First-principles data

Task: estimate the DFT (PBEsol) result for NaNpCO5(100) (space group Pmn21, #31) (4.9 Å film).
Answer: net magnetic moment μ 0.2 μ_B/atom

Q: What does PET-OMAD-S (machine-learned potential) give for Hf replacing Sc (Hf_Sc) (site 1 of 3) in Sc3ZrGe2C2 (space group P3m1, #156) (1 in 12)?
A: The substitution energy is -0.5 eV.

Q: What does DFT (PBEsol) give for Y4HfRh5(110) (space group P4/mmm, #123) (7.0 Å film)?
A: The DOS within ~0.2 eV of EF is 0.702 states/eV per atom.

In experiments on Ga2Al3N5 (alloy, P63mc), the band gap is 5.0 eV (film, 10 K, band-edge photoluminescence peak).
Q: What does HSE03 give for neutral interstitial N (N_i) in Ga2Al3N5 (space group R3m, #160) (40-atom cell)?
A: The computed widest band gap in the vicinity of the Fermi level is 2.108 eV, the computed electronic gap between occupied and empty levels is 2.108 eV, the net magnetic moment of the simulation cell (spin only) is 1 Bohr magnetons and the largest local spin magnetic moment μ_spin is 0.413 Bohr magnetons.